| Formula | Symmetry | Case | expt. | Theory | Remark | Result |
|---|---|---|---|---|---|---|
| ordered MgGa0.5Al1.5O4 | P1 | Ge_Al (site 3 of 3), 1 in 6 | - | HSE06 | doubtful | total spin moment per cell 0.500 μ_B; largest on-site spin moment 0.183 μ_B |
| double perovskite Sr2NiWO6 | I4/m | - | band gap = 3.17 eV (powder, diffuse reflectance), ordered moment = 1.9 μB (tetragonal B-site ordered double perovskite, for Ni, 1.5 K, neutron powder diffraction) | HSEsol | doubtful | calculated largest energy gap near the Fermi level 3.545 eV; calculated HOMO-LUMO energy gap ΔEHL 3.545 eV; largest on-site spin moment 1.721 μ_B |
| RuGe | Pm-3m | - | RuGe (B20 cubic, P213): band gap = 0.15 eV (ceramic, electrical resistivity) | rev-vdW-DF2 | - | calculated energy gap 0.0 eV |
| GaS | - | sheet | - | PW91 | - | ionisation energy 6.3 eV |